Simulation summary

Formula	Symmetry	Method	Remark	Result	expt.
chopinite trimagnesium phosphate	P21/c, No. 14	HSE06	-	V/N 11 Å³ per atom	volume 12.24 Å³/atom (296 K, diffraction)
rhombohedral TiBrCl	R3m, No. 160	r2SCAN+rVV10	the magnetic order is undecided	net magnetization 0.0 μ_B/atom	-